Q: What does r²SCAN give for rhombohedral HfFeCo4Sn2 (No. 166)?
A: The largest atomic moment is 3.19 μB, the magnetisation is 0.82 T, the size of the spin polarisation at Fermi level is 100 % and the lead of parallel spins over the best other order is 46 meV per magnetic atom.

Task: estimate the r²SCAN result for KBaSb (P63/mmc).
Answer: formation energy -0.89 eV/atom

Task: estimate the r2SCAN+rVV10 result for orthorhombic MgBe2Se3 (No. 36).
Answer: computed band gap 3.96 eV

Q: What does r2SCAN+rVV10 give for rhombohedral Zr3N2Se2Br2 (No. 166)?
A: The net magnetic moment is 0.00 μB/atom.

Task: estimate the r²SCAN result for Hf2NiPt (Amm2).
Answer: net magnetic moment 0.00 μB/atom

Experimentally, CoF3 (R-3c) has an ordered moment of 4.4 μB (for Co, 4.2 K).
Task: estimate the r2SCAN+U result for tetragonal CoF3 (cobaltic fluoride) (No. 87).
Answer: largest atomic moment 3.10 μB, magnetisation 0.00 T and lead of parallel spins over the best other order -182 meV per magnetic atom

Q: What does r2SCAN+U give for tetragonal Mg2Co4GeO8 (No. 139)?
A: The largest altermagnetic splitting is 0.31 eV, the mean altermagnetic splitting is 0.061 eV and the lead of the best altermagnetic order over the best other is 22.0 meV per magnetic atom.

Q: What does r²SCAN give for orthorhombic LiAgAl2S4 (No. 31)?
A: The net magnetic moment is 0.00 μB/atom.

In the lab, Fe(SCN)2 (C2/m) shows a band gap of 3.2 eV (powder, diffuse reflectance).
Q: What does HSE give for monoclinic Fe(SCN)2 (ferrous thiocyanate) (No. 12)?
A: The computed band gap is 2.95 eV.

Q: What does r²SCAN give for BaEu2(BO3)2 (Cm)?
A: The largest atomic moment is 6.82 μB, the magnetisation is 1.07 T, the size of the spin polarisation at Fermi level is 98 % and the lead of parallel spins over the best other order is 4 meV per magnetic atom.

Task: estimate the r²SCAN result for orthorhombic AgCrSbS4 (No. 74).
Answer: largest atomic moment 2.59 μB, magnetisation 0.17 T, size of the spin polarisation at Fermi level 3 % and lead of parallel spins over the best other order 64 meV per magnetic atom

Task: estimate the r2SCAN+rVV10 result for orthorhombic MnFeAsTe (No. 25).
Answer: volume 23.6 Å³/atom

Task: estimate the r2SCAN, harmonic result for tetragonal KNaHgTe2 (No. 119) (element: K).
Answer: lowest optical phonon at Γ (negative if imaginary) by r2SCAN 51 cm⁻¹, highest phonon at Γ without the LO shift by r2SCAN 201 cm⁻¹, lowest phonon among the waves that double the cell (negative if imaginary) by r2SCAN 8 cm⁻¹, most imaginary phonon (negative, or 0 if there is none) by r2SCAN 0 cm⁻¹, top of the phonon spectrum by r2SCAN 207 cm⁻¹ and mean phonon frequency by r2SCAN 91 cm⁻¹

Experiment gives Sr2GeSe4 (Ama2) a volume of 28.70 Å³/atom (diffraction).
Task: estimate the HSEsol result for γ-Sr2GeSe4.
Answer: volume 28.3 Å³/atom

Task: estimate the HSE result for cubic PmAu2Bi (No. 225) (remark: 4f levels left out).
Answer: computed band gap 0.00 eV

Q: What does GGA-PBE give for tetragonal TlFeCl4 (No. 88)?
A: The volume is 31.7 Å³/atom.

Task: estimate the r²SCAN result for tetragonal Pt5AlP (No. 123).
Answer: computed band gap 0.00 eV

Task: estimate the r²SCAN result for tetragonal ScCoGa5 (No. 123).
Answer: density 6.81 g/cm³, energy above competing phases -29 meV/atom, cohesive energy 3.71 eV/atom and states at Fermi level 0.29 per eV per atom

Task: estimate the r2SCAN+U result for Cr3V2O10 (C2/m).
Answer: formation energy -2.26 eV/atom

Q: What does r²SCAN give for orthorhombic BiInS3 (No. 62)?
A: The bulk modulus is 36 GPa.

In the lab, LiI (rock salt, Fm-3m) shows a band gap of 6.1 eV (mostly low-temperature values).
Task: estimate the GGA-PBE result for cubic LiI (lithium iodide) (No. 217).
Answer: computed least direct gap 4.55 eV

Task: estimate the r2SCAN+U fit to orders result for rhombohedral Sr2MnUO6 (No. 148).
Answer: magnon bandwidth by the fit to orders 9 meV and Curie-Weiss temperature by the fit to orders 44 K

Task: estimate the r2SCAN with spin-orbit coupling result for orthorhombic Ba2Lu2S5 (No. 38).
Answer: Rashba coefficient of the conduction edge in r2SCAN 0.01 eV Å and valley splitting of the valence edge in r2SCAN 0.000 meV

Q: What does HSE give for Mn5SbTe8 (P3m1)?
A: The computed band gap is 0.67 eV.

Task: estimate the r2SCAN+D4 result for monoclinic MoTeSe (No. 11).
Answer: formation energy -0.51 eV/atom

Q: What does r²SCAN give for hexagonal LiTaSe2 (No. 187)?
A: The volume is 19.6 Å³/atom.

Q: What does DD-r2SCANH with spin-orbit coupling give for rhombohedral Sr2Cd2P2Te (No. 166)?
A: The computed band gap is 1.63 eV.

Q: What does r2SCAN+U+rVV10 give for rhombohedral Mn3PdO8 (No. 166) (remark: the magnetic order is undecided)?
A: The largest atomic moment is 2.72 μB, the magnetisation is 0.82 T and the lead of parallel spins over the best other order is 0.0 meV per magnetic atom.

In the lab, MgVO3 (Cmmm) shows a volume of 13.88 Å³/atom (diffraction).
Q: What does r2SCAN+U give for tetragonal MgVO3 (No. 141)?
A: The volume is 13.9 Å³/atom.

Q: What does r2SCAN+rVV10 give for rhombohedral NaTbSe2 (No. 166)?
A: The volume is 25.2 Å³/atom.

Q: What does r2SCAN+D4 give for LiAlAsCl7 (P63mc)?
A: The formation energy is -1.48 eV/atom.

Task: estimate the r²SCAN result for BeInAlS4 (Pnma).
Answer: density 3.56 g/cm³, energy above competing phases 17 meV/atom and cohesive energy 4.15 eV/atom